PW91 gives Li2CdSiTe4 in I-4 (+6.75% shear strain between [100] and [001]) (remark: doubtful: it includes the strain energy of another functional's geometry) an energy relative to the unstrained cell of 7.160 meV/atom.
PET-OMAD-S (machine-learned potential) gives HfSrB4C4 in P4/m a bulk modulus of 184 GPa.
r2SCAN gives V2CO in R-3m (under biaxial strain of +2% in the (0001) plane) (remark: doubtful: it includes the strain energy of another functional's geometry) an energy relative to the unstrained cell of 3.993 meV/atom.
PBE gives cubic perovskite FeBaO3 a volume of 12 Å³ per atom. Measurements on FeBaO3 (R3m) find a volume of 13.08 Å³/atom (293 K, diffraction).
vdW-DF-C09 gives BeCdH2F2 in Cmmm (remark: doubtful: it includes the strain energy of another functional's geometry) an energy of formation of -1.2 eV per atom.
PBEsol gives Sc4GaN5 in Immm a transverse speed of sound in a polycrystal of 5.419 km/s and an elastic Debye temperature of 807.0 K.
PBE predicts that CuTaS2 in P63mc (+3% equibiaxial strain in (0001), other strain components zero) (remark: doubtful) has a density of states within about 0.2 eV of the Fermi level of 0.042 states/eV per atom.
SevenNet-l3i5+D3(BJ) (machine-learned potential) predicts that ordered Hf0.5Ti0.5F4 in P2 (remark: without LO-TO splitting) has a top optical phonon of 756 cm⁻¹.
r2SCAN gives CoPd3 in P63/mmc a density of states within about 0.2 eV of the Fermi level of 1.062 states/eV per atom, a spin polarisation near the Fermi level of -74.65 % and a largest spin moment on one atom of 2.300 μB. In the lab, CoPd3 (phase not stated) shows an ordered moment of 2 μB (for Co, neutron diffraction).
r2SCAN predicts that TaBiCa3O7 in I4mm has a calculated band gap of 0.0 eV.
PBE gives GaInZn3O6 in R3m (under uniaxial strain of +3% in the [0001] direction) (remark: doubtful: the differences between the cells may be largely numerical noise or rounding) a hole mass (harmonic mean over directions) of 0.874 m_e.
MACE-MPA-0 (machine-learned potential) predicts that Sc2GeSnO7 in Cm (remark: without LO-TO splitting) has a top optical phonon of 879 cm⁻¹.